Measurements on MoN (P63mc) find a shear modulus of 190 GPa (ultrasonic sound velocities). Calculations on MoN [P6_3/mmc] with SevenNet-0 (machine-learned potential) yield a shear modulus (Hill average) of 118.5 GPa, a Young's modulus (Hill average) of 319.0 GPa, an elastic constant C11 of 456.4 GPa, an elastic constant C12 of 285.5 GPa, an elastic constant C13 of 223.8 GPa and an elastic constant C33 of 769.8 GPa.

Calculations on PbMg2Cl6 [P-31m] with r²SCAN yield a shear modulus (Hill average) of 16.17 GPa, a Young's modulus (Hill average) of 42.63 GPa, an elastic constant C11 of 67.09 GPa, an elastic constant C12 of 31.97 GPa and an elastic constant C13 of 28.59 GPa.

With MACE-MPA-0+D3(BJ) (machine-learned potential), we obtain for Ga3In3S2Te4 [Cm] a shear modulus (Hill average) of 11.54 GPa, a Young's modulus (Hill average) of 29.43 GPa and a Poisson's ratio (Hill average) of 0.275.

Calculations on Ag2SrF8 [I422] with PET-MAD-S 1.6 (machine-learned potential) yield a shear modulus (Hill average) of 10.54 GPa, a Young's modulus (Hill average) of 28.44 GPa, an elastic constant C11 of 37.15 GPa, an elastic constant C12 of 27.34 GPa, an elastic constant C13 of 24.46 GPa and an elastic constant C33 of 61.54 GPa.

With PET-MAD-S 1.6 (machine-learned potential), we obtain for Zn2Li2Sr3As4 [P-3m1] a shear modulus (Hill average) of 33.02 GPa, a Young's modulus (Hill average) of 80.61 GPa, an elastic constant C11 of 102.5 GPa, an elastic constant C12 of 20.69 GPa, an elastic constant C13 of 26.36 GPa and an elastic constant C33 of 82.25 GPa.

Calculations on MgBe2BaB2O6F2 [P-3] with PET-OMat-S (machine-learned potential) yield a shear modulus (Hill average) of 69.27 GPa, a Young's modulus (Hill average) of 168.8 GPa, an elastic constant C11 of 285.2 GPa, an elastic constant C12 of 79.99 GPa, an elastic constant C13 of 34.41 GPa and an elastic constant C33 of 122.6 GPa.

Calculations on GaTlLi2Se4 [Aem2] with PET-OMAD-S (machine-learned potential) yield a shear modulus (Hill average) of 13.71 GPa, a Young's modulus (Hill average) of 35.95 GPa, a highest zone-centre vibration of the computed cell of 401.3 cm⁻¹, an energy relative to the I-4 order of 26.47 meV/atom, a Poisson's ratio (Hill average) of 0.311 and a longitudinal speed of sound in a polycrystal of 3.158 km/s.

With PET-MAD-S 1.6 (machine-learned potential), we obtain for MoZr2Mg [P4/mmm] a shear modulus (Hill average) of 29.20 GPa, a Young's modulus (Hill average) of 76.93 GPa, an elastic constant C11 of 146.3 GPa, an elastic constant C12 of 54.68 GPa, an elastic constant C13 of 50.77 GPa and an elastic constant C33 of 71.31 GPa.

Calculations on PdNi6Si4 [P3m1] with MACE-MPA-0 (machine-learned potential) yield a shear modulus (Hill average) of 34.25 GPa, a Young's modulus (Hill average) of 96.02 GPa, an elastic constant C11 of 254.3 GPa, an elastic constant C12 of 180.3 GPa, an elastic constant C13 of 122.9 GPa and an elastic constant C33 of 172.3 GPa.

Calculations on Al2Ti5CN2 [R-3m] with MACE-MPA-0 (machine-learned potential) yield a shear modulus (Hill average) of 113.8 GPa, a Young's modulus (Hill average) of 277.0 GPa, an elastic constant C11 of 318.0 GPa, an elastic constant C12 of 89.71 GPa, an elastic constant C13 of 92.13 GPa and an elastic constant C33 of 283.0 GPa.

Calculations on Te2As2Se [R-3m] with PET-MAD-S 1.6+D3(BJ) (machine-learned potential) yield a shear modulus (Hill average) of 18.75 GPa, a Young's modulus (Hill average) of 46.84 GPa, an elastic constant C11 of 75.12 GPa, an elastic constant C12 of 22.21 GPa, an elastic constant C13 of 16.64 GPa and an elastic constant C33 of 37.01 GPa.

Calculations on inverse Heusler Ti2FeGa [F-43m] with PET-OMat-S (machine-learned potential) yield a shear modulus (Hill average) of 36.93 GPa, a Young's modulus (Hill average) of 101.6 GPa, an elastic constant C11 of 155.9 GPa, an elastic constant C12 of 125.5 GPa, an elastic constant C44 of 65.90 GPa and a Poisson's ratio (Hill average) of 0.375.